Benchmark for C5H5F3N2O3 (P21/c)

### Volume
| source | value | notes |
|---|---|---|
| r2SCAN+rVV10 | 9.52 Å³/atom | calculated |
| lab | 10.21 Å³/atom | 113 K, diffraction |